TaPt2 [Immm, #71], P = 3 GPa
functional: HSEsol
atomic volume: 15 Å3/atom
experiment: TaPt2 (Cmcm) at ambient pressure: volume 15.90 Å³/atom (diffraction)

MgNa2SiSe4 [I-42m]
functional: HISS+SOC
electron effective mass: 0.26 m_0

NbCo2 [Fd-3m, #227]
functional: GGA-PBEsol
calculated energy gap: 0.0 eV
experiment: band gap 0 eV (MgCu2 type, a metal, no gap)

TaZr2 [I4/mmm, #139]
functional: DFT-LDA
remark: doubtful: it includes the strain energy of another functional's geometry
E_f: 0.2 eV atom⁻¹

ordered Sr0.5Ca0.5Sb2 [P-1, #2], under biaxial strain of -1% in the (001) plane
functional: HSE
elastic strain energy: 1.645 meV atom⁻¹
average in-plane stress (tensile positive): -0.865 GPa

InB3P3Sb [P3m1, #156]
functional: r²SCAN
minimum optical phonon frequency ω_min at the Γ point (imaginary modes negative): 59.94 cm^-1

Au2ZnGeTe4 [I-4, #82]
functional: r²SCAN
minimum optical phonon frequency ω_min at the Γ point (imaginary modes negative): 18.73 cm^-1
mean κ_lat (T = 300 K): 0.339 W m⁻¹ K⁻¹
lattice thermal conductivity perpendicular to the c axis at room temperature: 0.340 W m⁻¹ K⁻¹
κl,avg (300 K, no isotope scattering): 0.344 W m⁻¹ K⁻¹

PtRh3 [Cmmm, #65]
functional: r²SCAN
remark: without LO-TO splitting
highest Γ-point phonon frequency: 236 cm^-1

LaYO3 [P-3m1, #164], [0001] axis strained uniaxially by +2%
functional: GGA-PBEsol
atomic volume: 15 Å3/atom

ScAl5N6 [P3m1, #156], under biaxial strain of -1.5% in the (0001) plane
functional: r²SCAN
minimum optical phonon frequency ω_min at the Γ point (imaginary modes negative): 76.25 cm^-1
mean κ_lat (T = 300 K): 116.9 W m⁻¹ K⁻¹
lattice thermal conductivity perpendicular to the c axis at room temperature: 156.2 W m⁻¹ K⁻¹
κl,avg (300 K, no isotope scattering): 117.0 W m⁻¹ K⁻¹

La2AuAg3 [Pmm2, #25], P = 4 GPa
functional: r2SCAN+SOC
atomic volume: 23 Å3/atom

SrZn3Al [I4mm, #107]
functional: r²SCAN
DOS near EF (about ±0.2 eV): 0.435 states/eV per atom
directionally averaged bare plasma frequency: 6.075 eV
ωp (basal plane): 5.979 eV
c-axis Drude plasma frequency: 6.262 eV
⟨ρλ⟩ (orientational average): 11.31 10⁻¹⁶ Ω m²
ρλ figure of merit for basal-plane transport: 10.93 10⁻¹⁶ Ω m²